Simulation summary

Task: estimate the HSE06 hybrid DFT result for Sn3Hg3Se5Te (space group P4mm, No. 99).
Answer: N(E) within ~0.4 eV of EF 0.225 states/eV per atom

Task: estimate the GAM result for UCoGa (space group P-62m, No. 189) (remark: doubtful).
Answer: mean atomic volume 17.5 Å^3/atom

Task: estimate the HSE06+D3 result for cinnabar (HgS) (space group P3_221, No. 154) (under 1.5 GPa pressure).
Answer: computed energy gap 2.18 eV
In experiments on HgS (P3221) at ambient pressure, the band gap is 2.0 eV.

Task: estimate the SCAN result for purple gold (AuAl2) (shear strain of +4.5% between the [001] and [110] directions).
Answer: N(E) within ~0.2 eV of EF 0.291 states/eV per atom, mean magnitude of the group velocity on the Fermi surface 10.92 10⁵ m/s, ΔE vs. the undeformed cell 6.585 meV/atom and shearing stress (τ) 2.825 GPa

Q: What does r2SCAN+rVV10 give for C6H4N2Se (space group P21/c)?
A: The electron effective mass is 2.57 m_e.

Q: What does HSE06 hybrid DFT give for LuV2 (space group P6/mmm, No. 191)?
A: The computed energy gap is 0.00 eV.

Q: What does r2SCAN meta-GGA give for BaPd2Zn (space group Pmmn, No. 59)?
A: The mean atomic volume is 23.5 Å^3/atom.

Q: What does WC give for MnIr2Ga (space group Fm-3m)?
A: The net magnetization is 1.01 Bohr magnetons per atom.

Q: What does r2SCAN meta-GGA give for ZnMgSe2 (space group P1, No. 1)?
A: The mean atomic volume is 24.5 Å^3/atom.

Task: estimate the v2-sregTM result for GaCoF6 (space group R-3) (-0.75% uniaxial strain along [0001]) (remark: doubtful: the run may have ended in a false, metastable or unconverged electronic or spin state).
Answer: N(E) within ~0.2 eV of EF 0.638 states/eV per atom

Q: What does HSE06 hybrid DFT give for ScIn5B2N8 (space group P3m1, No. 156)?
A: The mean atomic volume is 13.1 Å^3/atom.

Task: estimate the PET-OMat-S (machine-learned potential) result for ZrPt4Au4 (space group I4/mmm, No. 139).
Answer: C44 58.72 GPa, VRH Poisson's ratio 0.387, longitudinal wave velocity of the polycrystalline aggregate 3.677 km s⁻¹, speed of sound (shear waves, polycrystal) 1.578 km s⁻¹ and Debye temperature ΘD from the average sound velocity 206.5 K

Q: What does r2SCAN meta-GGA give for Rb2HgSnSe4 (space group I-42m, No. 121)?
A: The Debye temperature ΘD from the average sound velocity is 156.0 K.

Task: estimate the r2SCAN meta-GGA result for InAl3AsPSb2 (space group I212121).
Answer: ρ 4.229 g/cm3, mean NN distance 2.538 Å, a 5.981 Å, unit-cell edge length b 5.981 Å, cell parameter along the c axis 23.93 Å and average distance from the Al site to its 4 nearest neighbors 2.587 Å

Task: estimate the OFR2 result for In3Ga4AlAs8 (space group Pm).
Answer: heat of formation -0.35 eV atom⁻¹

Task: estimate the DFT (PBEsol) result for Hf2NbGa2 (space group P4/mbm) (remark: without LO-TO splitting).
Answer: maximum zone-center phonon frequency (no LO-TO splitting) 273 1/cm

Q: What does PBEsol+U+SOC give for EuPt (space group P6_3/mmc, No. 194)?
A: The net magnetization is 3.52 Bohr magnetons per atom.

Q: What does PET-MAD-S 1.6+D3(BJ) (machine-learned potential) give for SnGeS2Se2 (space group Cm)?
A: The mean atomic volume is 22.8 Å^3/atom.

Task: estimate the PET-OMat-S (machine-learned potential) result for Sc3FeSn (space group Pm-3m, No. 221) (remark: without LO-TO splitting).
Answer: maximum zone-center phonon frequency (no LO-TO splitting) 228 1/cm

Task: estimate the r2SCAN0 result for RbCuF6 (space group R-3, No. 148) (at the lattice parameters of RbAuF6).
Answer: computed Eg^dir 3.730 eV

Task: estimate the DFT (PBEsol) result for MnCu3Zn4 (space group P4/mmm, No. 123) ((100) in-plane biaxial strain of +0.75%).
Answer: net magnetization 0.32 Bohr magnetons per atom

Q: What does DFT (PBEsol) give for SrZrSb (space group I4/mmm, No. 139)?
A: The N(E) within ~0.2 eV of EF is 0.928 states/eV per atom.

Task: estimate the PET-OMAD-S (machine-learned potential) result for Nb4W5 (space group P-3m1, No. 164).
Answer: bulk modulus K 224 GPa

Task: estimate the DFT-LDA result for Co4N (space group Pm-3m).
Answer: heat of formation -0.05 eV atom⁻¹

Task: estimate the HSE06 hybrid DFT result for Ti4Ir2Si3Ge (space group Immm, No. 71).
Answer: computed energy gap 0.00 eV

Task: estimate the revTPSS result for PbBi2Te2Se2 (space group P2/m, No. 10) (-1.5% uniaxial strain parallel to [100]).
Answer: hole eff. mass (directional harmonic avg.) 0.215 m_e

Q: What does HISS give for Fe6PtPdNi2 (space group P4mm) (-3% biaxial strain in the (001) plane)?
A: The computed energy gap is 0.00 eV.

Q: What does AM05 give for Ca2AlCrF10 (space group P-1, No. 2) (under 6 GPa pressure)?
A: The largest atomic spin magnetic moment is 2.718 μB.

Q: What does DFT-LDA give for AgTmSe2 (space group R-3m, No. 166)?
A: The net magnetization is 0.42 Bohr magnetons per atom.

Task: estimate the revTPSS result for rhombohedral perovskite LaCuO3 (uniaxial ε_[0001] = -3%, ε⊥ = 0).
Answer: N(E) within ~0.2 eV of EF 0.256 states/eV per atom

Q: What does r2SCAN+rVV10 give for Pd6SbTe2 (space group I4mm, No. 107) ((001) in-plane biaxial strain of +0.5%)?
A: The computed energy gap is 0.00 eV.

Task: estimate the vdW-DF2 result for Mg2GaBiO6 (space group R3, No. 146) (remark: without LO-TO splitting).
Answer: maximum zone-center phonon frequency (no LO-TO splitting) 552 1/cm